Calculated properties

LDA predicts that Te$_2$Se in #160 (under biaxial strain of -3% in the (0001) plane) has a volume of 28 Å³/atom.

r2SCAN gives ordered W$_{0.5}$Mo$_{0.5}$Pt in #65 a volume of 15 Å³/atom.

PBEsol gives rutile germania a volume of 9 Å³/atom. When it is measured, the volume is 9.26 Å³/atom (diffraction).

TM gives Bi$_2$RuAlO$_6$ in #148 a volume of 12 Å³/atom.

PBEsol gives Ti$_2$Ru$_4$NiAl$_3$ in #99 a volume of 13 Å³/atom.

HSE06 predicts that Co3Si in P63/mmc (-2.4% uniaxial strain along [0001]) has a volume of 10 Å³/atom.

HSE06 predicts that PtAgCu$_6$ in #123 has a volume of 13 Å³/atom.

r²SCAN+SOC predicts that AgCuAl in #164 has a volume of 14 Å³/atom.

PET-MAD-S 1.6 (machine-learned potential) gives CsScCdCl$_6$ in #149 a volume of 33 Å³/atom.

r²SCAN+rVV10 predicts that Cr3Si-type V$_3$Ge (-1.2% [110] uniaxial strain) has a volume of 13 Å³/atom. As measured, unstrained V3Ge (Pm-3n) has a volume of 13.61 Å³/atom (diffraction).

PBEsol predicts that ZnZr$_3$ in #187 has a volume of 21 Å³/atom.

PET-MAD-S 1.6 (machine-learned potential) predicts that hafnium indium carbide MAX phase (at p = 16 GPa) has a volume of 16 Å³/atom.

PET-OMAD-S+D3(BJ) (machine-learned potential) predicts that rhombohedral ordered In0.25Ga0.25Al0.5N in R-3m, No. 166 (-2% uniaxial strain along [0001]) has a volume of 9 Å³/atom.

r2SCAN predicts that CaB$_2$Se$_4$ in #66 has a volume of 21 Å³/atom.

r2SCAN predicts that Ba$_4$SiGeO$_8$ in #31 (at p = 16 GPa) has a volume of 14 Å³/atom.

r²SCAN+D3(BJ) gives monoclinic InAlGa2TeSe3 in Cm, No. 8 a volume of 28 Å³/atom.

PET-OMAD-S (machine-learned potential) predicts that ordered Sn$_{0.125}$Si$_{0.875}$ in #156 has a volume of 22 Å³/atom.

SevenNet-0 (machine-learned potential) gives HfZrMoGa in P4mm a volume of 19 Å³/atom.

PBEsol gives InGa$_2$N$_3$ in #44 a volume of 13 Å³/atom.

r2SCAN predicts that BeZn$_4$Se$_3$Te$_2$ in #44 (-1.5% [010] uniaxial strain) has a volume of 24 Å³/atom.

r2SCAN gives gallium phosphide in #205 a volume of 19 Å³/atom. Experiment gives GaP (F-43m) a volume of 20.24 Å³/atom (diffraction).

PBEsol predicts that HgZn4Te5 in R3m (at 1 GPa) has a volume of 29 Å³/atom.

HSE06+D3(BJ) predicts that boron monoselenide in #166 (under biaxial strain of +0.8% in the (0001) plane) has a volume of 16 Å³/atom.

r2SCAN predicts that ordered ZnS$_{0.75}$Te$_{0.25}$ in #115 has a volume of 22 Å³/atom.

r2SCAN predicts that Nb2H in C2/m has a volume of 13 Å³/atom.

HSE06 gives Zr$_2$MoCu in #225 a volume of 18 Å³/atom.

r²SCAN+rVV10 predicts that NiAg$_2$In$_4$ in #166 has a volume of 21 Å³/atom.

r2SCAN gives In$_3$GaP$_2$Sb$_2$ in #8 (at p = 3 GPa) a volume of 27 Å³/atom.

PBEsol predicts that PTO in #74 has a volume of 13 Å³/atom. In the lab, PbTiO3 (P4mm) shows a volume of 12.63 Å³/atom (diffraction).

PBEsol predicts that Sn$_2$PbSiO$_8$ in #65 has a volume of 11 Å³/atom.

HISS+SOC gives Ti2SiGe3 in Amm2 a volume of 15 Å³/atom.

PBEsol predicts that ordered Cd$_{0.5}$Hg$_{0.5}$Se in #8 (under biaxial strain of +1.5% in the (001) plane) has a volume of 29 Å³/atom.